First-principles data

We ran HSE on neutral interstitial Ba (Baᵢ) in Ba₂NiO₄ (I4/mmm, no. 139) (35-site supercell, all Δμ = 0 relative to the elemental phases) (remark: doubtful: it includes the strain energy of another functional's geometry) and found that its formation energy E_f is -0.30 eV.
We ran ωB97X on Mg2Cd2Se3Te (C2) and found that its calculated largest spacing between adjacent energy levels near the Fermi level is 6.569 eV and its calculated electronic gap between occupied and empty levels is 6.569 eV.
We ran r2SCAN+SOC on the (110) face of HfPd₂In (P4/mmm, no. 123) (slab thickness = 4.7 Å) and found that its calculated band-gap energy is 0.00 eV. Measurements on bulk HfPd2In (Heusler, Fm-3m) find a band gap of 0 eV (a metal, no gap).
When Y₆ZrO₁₂ (R3̄, no. 148) is calculated with HISS, the electronic DOS in a window of about ±0.4 eV centered on the Fermi energy is 0.594 states/eV per atom.
When CaPtSb (Pnma, no. 62) is calculated with r2SCAN+SOC, the electronic DOS in a window of about ±0.4 eV centered on the Fermi energy is 0.368 states/eV per atom.
When V₂CuAl (P4/mmm, no. 123) is calculated with r2SCAN+D3(BJ)-ATM, the electronic DOS in a window of about ±0.4 eV centered on the Fermi energy is 0.789 states/eV per atom.
We ran GGA-PBEsol on the (001) face of Nb₈Pd (Fmmm, no. 69) (slab thickness = 13.7 Å) and found that its workfunction is 4.65 eV.
We ran HSE on Rb₂PdF₃Br (Amm2, no. 38) (remark: doubtful) and found that its calculated largest spacing between adjacent energy levels near the Fermi level is 3.159 eV.
When a neutral Ca antisite on the Y site (CaY) in SrCa₂YPt (P4/mmm, no. 123) (30-site supercell, all Δμ = 0 relative to the elemental phases) is calculated with r²SCAN, the formation energy E_f is 0.01 eV.
We ran TASK on BaAu₂GeS₂Se₂ (P2₁2₁2, no. 18) and found that its optical absorption threshold at 10 per micron is 3.130 eV, its R(589 nm) is 19.47 %, its RI at 589 nm is 2.579, its extinction coefficient at 589 nm is 0.007, its RI at 193 nm is 2.316 and its extinction coefficient at 193 nm is 1.474.
We ran LDA on a neutral Cl vacancy defect (VCl) in La₂CN₃Cl (Cmmm, no. 65) (28-site supercell, all Δμ = 0 relative to the elemental phases) (remark: doubtful: it includes the strain energy of another functional's geometry) and found that its formation energy E_f is 4.79 eV.
When the (010) surface of HgZn2Te3 (Imm2) (13.2 Å film) is calculated with HISS+SOC, the conduction band minimum below the vacuum level is 3.60 eV.
We ran HSE on HfPt₆Ga (P4/mmm, no. 123) and found that its V/N is 15.4 Å³/atom.
When the (110) face of NbRuCu (I4mm, no. 107) (slab thickness = 4.6 Å) is calculated with HSE (remark: doubtful: it includes the strain energy of another functional's geometry), the E_surf is 2.22 J m⁻².
We ran r2SCAN+D3(BJ) on an atomically thin sheet of Sb₂STe₂ (P2/m, no. 10) (N = 2 layers) and found that its valence band maximum below the vacuum level is 5.12 eV.
When In at the Ti position (InTi) in lithium niobate-type MgTiO₃ (1/8 substitution) is calculated with DD-r2SCANH, the calculated electronic gap between occupied and empty levels is 0.000 eV, the total magnetic moment per cell is 1 Bohr magnetons and the largest on-site spin moment is 0.185 Bohr magnetons.
We ran SCAN on NaPbIrH₆ (F4̄3m, no. 216) and found that its calculated minimum direct band gap is 2.322 eV.
When Cu at the Mg position (CuMg) in BaMgF₄ (Cmc2₁, no. 36) (1/4 substitution) is calculated with PET-OMat-S (machine-learned potential), the substitutional energy is 6.02 eV.
When the (001) face of NdTeCl (P4/nmm, no. 129) (slab thickness = 8.0 Å) is calculated with v2-sregTM, the largest on-site spin moment is 2.891 Bohr magnetons.
We ran r2SCAN+rVV10 on the (001) face of TiCo₄Ge₆ (I4̄2m, no. 121) (slab thickness = 12.7 Å) and found that its electronic DOS in a window of about ±0.2 eV centered on the Fermi energy is 0.569 states/eV per atom.
We ran GGA-PBEsol on In at the Sn position (InSn) in hexagonal PtSn (1/16 substitution) and found that its electronic DOS in a window of about ±0.4 eV centered on the Fermi energy is 0.373 states/eV per atom.
We ran HSE on the (100) face of KPdH (Cmcm, no. 63) (slab thickness = 13.6 Å) and found that its film thickness t from the outermost nuclear positions is 10.84 angstrom and its minimum atomic pair distance r_min is 1.722 angstrom.
We ran HSE on a (11-20) film of In4NP3 (about 10 Å thick, with Sb for the outermost P) and found that its conduction band minimum below the vacuum level is 4.02 eV.
When Br at the Te position (BrTe) (site 2 of 6) in Be₃CdZn₂Te₆ (P3m1, no. 156) (1/24 substitution) is calculated with PET-OMat-S (machine-learned potential), the substitutional energy is 0.37 eV.
When the (100) face of Hf₂TaGe₂ (P4/mbm, no. 127) (slab thickness = 10.3 Å) is calculated with r²SCAN, the electronic DOS in a window of about ±0.2 eV centered on the Fermi energy is 0.621 states/eV per atom.
When a (110) film of Hf4C3N (about 11 Å thick ({100} on the underlying cubic axes), with Si for the outermost C) is calculated with HSE, the electronic DOS in a window of about ±0.2 eV centered on the Fermi energy is 0.199 states/eV per atom.
We ran HSE on Pb at the Ba position (PbBa) in BaLa₂ZnO₅ (I4/mcm, no. 140) (1/4 substitution) and found that its calculated largest spacing between adjacent energy levels near the Fermi level is 4.831 eV and its calculated electronic gap between occupied and empty levels is 4.831 eV. In the lab, BaLa2ZnO5 (I4/mcm) shows an optical gap of 4.7 eV (roughly, from a Tauc plot for an indirect gap, at an unstated temperature, by diffuse reflectance, on a powder).
We ran r2SCAN+rVV10 on a neutral Sr vacancy in Sr2MnWO6 (P21/c) (40-atom cell) (remark: not the ground state) and found that its total magnetic moment per cell is 18 Bohr magnetons and its largest on-site spin moment is 4.093 Bohr magnetons.
When Se at the Bi position (SeBi) in Sr₂Ti₂Bi₂OF₂ (Fmmm, no. 69) (1/8 substitution) is calculated with HSE (remark: doubtful: the cells may differ in a second way, such as a distortion that only some of them made, so their differences needn't come from the stated change), the electronic DOS in a window of about ±0.4 eV centered on the Fermi energy is 0.142 states/eV per atom.
When a neutral Sb antisite on the Pt site (SbPt) in MgPt₄PdSb (P4/mmm, no. 123) (28-site supercell, all Δμ = 0 relative to the elemental phases) is calculated with MS-PBEl (remark: doubtful: it includes the strain energy of another functional's geometry), the formation energy E_f is 0.63 eV.
When the (100) face of SrPdAl₃ (I4mm, no. 107) (slab thickness = 10.8 Å) is calculated with mBEEF, the workfunction is 3.86 eV.
We ran GGA-PBEsol on a slab model of the (101̄0) surface of CoNiGe (approximately 11 Å thick, indexed in the unit cell of the ordered structure) (remark: doubtful) and found that its calculated band-gap energy is 0.00 eV.